Computed values

Crystal & Space group & Functional & Remark & Calculated Eg [eV] & measured \\
\hline
AlBiF6 & R-3, No. 148 & DFT-r2SCAN & - & 6.10 & - \\
AgB2O16S4 & P-1, No. 2 & DFT-r2SCAN & - & 0.99 & - \\
N3Ti4Zn & P6_3/mmc, No. 194 & DFT-r2SCAN & - & 0.00 & - \\
Bi2BrO4Pr & P4/mmm, No. 123 & DFT-r2SCAN & 4f levels left out & 1.63 & - \\
plutonium trifluoride & P6_3/mmc, No. 194 & DFT-r2SCAN & - & 1.07 & - \\
Ba2O6SnTi & Fm-3m, No. 225 & DFT-r2SCAN & - & 3.41 & - \\
Ba2P2Si & P2_1/c, No. 14 & r²SCAN+rVV10 & - & 0.53 & - \\
NaNd2OsO6 & P21/c & DFT-r2SCAN & 4f levels left out & 1.45 & - \\
Bi2O6Ru & P4_2/mnm, No. 136 & DFT-r2SCAN & - & 0.00 & - \\
Mg2FeO4 & Cmmm & r²SCAN+U & - & 1.83 & - \\
HK2S4SbZn & P-1, No. 2 & DFT-r2SCAN & - & 3.14 & - \\
indium(III) telluride & I4_1md, No. 109 & r²SCAN+rVV10 & - & 1.49 & In2Te3 (F-43m): band gap 1.0 eV (298 K) \\
Ba2CaO3 & P-3m1, No. 164 & DFT-r2SCAN & - & 2.71 & - \\
Cl4Sc & C2/m, No. 12 & r²SCAN+rVV10 & - & 3.00 & - \\
O9P2Sr2Ti & Cc, No. 9 & DFT-r2SCAN & - & 3.28 & - \\
GeSeTe & Immm, No. 71 & r²SCAN+rVV10 & - & 0.00 & - \\
CaGa2P2 & P6_3/mmc, No. 194 & DFT-r2SCAN & - & 0.45 & - \\
LaO6RhTe & P-31c, No. 163 & DFT-r2SCAN & - & 2.55 & - \\
LaNb7O19 & P321 & DFT-r2SCAN & - & 2.64 & - \\
Al3Ir & P6_3/mmc, No. 194 & DFT-r2SCAN & - & 0.00 & - \\
O3Rb2Sn2 & R-3m, No. 166 & DFT-r2SCAN & - & 1.37 & - \\
O8SnTi3 & P2, No. 3 & DFT-r2SCAN & - & 2.85 & - \\
CaInMo2O8 & I-4, No. 82 & r²SCAN+U & - & 1.56 & - \\
ordered Cd0.8Zn0.2O & I4, No. 79 & DFT-r2SCAN & - & 0.21 & Cd0.8Zn0.2O (alloy, Fm-3m): optical gap 2.52 eV (film, Optical gap) \\
LiO8U3 & Amm2, No. 38 & r²SCAN+U & - & 2.09 & - \\
NaBa3RuO6 & R-3c & DFT-r2SCAN & - & 1.65 & - \\
InKO & C2/m, No. 12 & r²SCAN+rVV10 & - & 0.63 & - \\
GaNOZn & Pmc2_1, No. 26 & DFT-r2SCAN & - & 1.67 & - \\
K2LiO4V & C2/m, No. 12 & DFT-r2SCAN & - & 4.39 & - \\
Nb3O7F & Cm & DFT-r2SCAN & - & 2.86 & Nb3O7F (Cmmm): band gap 3.39 eV (powder, UV-Vis diffuse reflectance) \\
Ba2GeTe4 & Ama2, No. 40 & r²SCAN+rVV10 & - & 0.91 & - \\
calcium plumbate & Pbam, No. 55 & DFT-r2SCAN & - & 1.96 & band gap 2.94 eV (orthorhombic, powder) \\